Computed values

HSE06 run on IrKTe2 [#164] finished: calculated band gap = 1.6 eV
r2SCAN run on Ge7Pb [#25] finished: formation energy = 0.1 eV per atom
PBEsol run on Mg2LiNi [P4/mmm] finished: resistivity times mean free path, ρλ (in the basal plane) = 9.259 10⁻¹⁶ Ω m², resistivity times mean free path, ρλ (along c) = 10.59 10⁻¹⁶ Ω m², Poisson's ratio (Hill average) = 0.269, longitudinal speed of sound in a polycrystal = 5.676 km/s, transverse speed of sound in a polycrystal = 3.193 km/s, elastic Debye temperature = 423.6 K
PBEsol run on BeHg2SSe2 [#156] finished: calculated band gap = 0.0 eV
PBEsol run on Cl6Cs2S [#225] finished: bulk modulus = 12 GPa
TPSS run on Zr2NiZn [P4/mmm] finished: formation energy = -0.3 eV per atom
PET-OMAD-S+D3(BJ) (machine-learned potential) run on KSe2Y [#164] finished: volume = 27 Å³ per atom
rMS-RPBEl run on L12 NbRu3, -2.4% biaxial strain in the (111) plane finished: calculated band gap = 0.0 eV [experiment: unstrained NbRu3 (phase not stated): band gap 0 eV (a metal, no gap)]
evGW0@r²SCAN run on CuScSe2 [#113], on the lattice of ScCuS2 finished: calculated band gap = 1.7 eV
r²SCAN+SOC run on MnO [P63mc], on the lattice of CdO finished: largest spin moment on one atom = 4.552 μB, largest orbital moment on one atom, in size = 0.001 μB [experiment: unstrained MnO (phase not stated): ordered moment 4.58 μB (for Mn, type-II antiferromagnetic phase)]
r²SCAN+rVV10+SOC run on PbSSeSn [#10], +1.6% biaxial strain in the (010) plane finished: volume = 27 Å³ per atom
r2SCAN run on Ru [R-3m] finished: lattice constant a = 2.701 Å, lattice constant c = 19.27 Å, density = 12.41 g/cm³, mean distance to the nearest neighbour = 2.623 Å [experiment: Ru (hcp, P63/mmc): density 12.41 g/cm³ (298 K, uncertain)]
r2SCAN run on Ba4PI4Br [C2/m], -0.8% biaxial strain in the (100) plane finished: longest distance from I to its first shell of neighbours = 3.630 Å, strain normal to the (100) plane = 0.276 %
PBEsol run on BrCaClI2Rb2 [#71] finished: mean electronic relative permittivity = 3.062, long-wavelength refractive index (mean over directions) = 1.750
AM05 run on KMg4Bi3 [P4/mmm] finished: mean electron effective mass = 0.05 electron masses
DD-r²SCANH run on ZnTe [F-43m], +1.6% uniaxial strain along [111] finished: calculated smallest direct gap = 2.397 eV [experiment: unstrained ZnTe (F-43m): band gap 2.26 eV (bulk)]
PBEsol run on Cu4NbPt [#216], -0.8% biaxial strain in the (110) plane (remark: without LO-TO splitting) finished: highest zone-center phonon frequency = 394 cm⁻¹
HSE06 run on BiLi3Te4 [#65] finished: volume = 26 Å³ per atom
PBEsol run on CuPd3Sn2 [#123] finished: resistivity times mean free path, ρλ (in the basal plane) = 9.462 10⁻¹⁶ Ω m², resistivity times mean free path, ρλ (along c) = 11.87 10⁻¹⁶ Ω m², Poisson's ratio (Hill average) = 0.442
optB88-vdW run on Al5InP3Sb3 [#156] (remark: doubtful: it includes the strain energy of another functional's geometry) finished: formation energy = -0.3 eV per atom
PBEsol run on YGaF6 [Fm-3m], -1% biaxial strain in the (001) plane finished: calculated smallest direct gap = 6.811 eV
r²SCAN+SOC run on RhBiS [P213] finished: volume = 20 Å³ per atom
PET-OMAD-S (machine-learned potential) run on In5N2PAs2 [R3m], +1.6% biaxial strain in the (0001) plane finished: lowest optical phonon at the zone centre (negative if imaginary) = 31.72 cm⁻¹
r2SCAN run on MgHgS2 [R3m] finished: lowest optical phonon at the zone centre (negative if imaginary) = 44.72 cm⁻¹, lattice thermal conductivity across the c axis at 300 K = 4.321 W/(m K), mean lattice thermal conductivity at 300 K with a single isotope of each element = 3.477 W/(m K)
rigid-ion Morse (force field) run on thortveitite-type Sc2Ge2O7 [C2/m], -3% biaxial strain in the (100) plane finished: volume = 12 Å³ per atom
EAM (force field) run on TaW4 [#87] (remark: without LO-TO splitting) finished: highest zone-center phonon frequency = 207 cm⁻¹
PBEsol run on alpha-MgO4S finished: volume = 11 Å³ per atom [experiment: volume 11.03 Å³/atom (300 K, diffraction)]
PBEsol run on BrCaCl5MgTl2 [#1], at 1 GPa finished: volume = 26 Å³ per atom
PBEsol run on AgLiS [#67] finished: static dielectric constant = 9
LDA run on VMnGa [I4mm] finished: elastic Debye temperature = 511.2 K
vdW-DF3-opt2 run on InTi2W [#123] finished: lowest optical phonon at the zone centre (negative if imaginary) = 119.9 cm⁻¹
PET-OMat-S (machine-learned potential) run on Ba-I, -1.5% biaxial strain in the (001) plane finished: energy relative to the unstrained cell = -1.069 meV/atom, mean in-plane stress, positive in tension = 0.103 GPa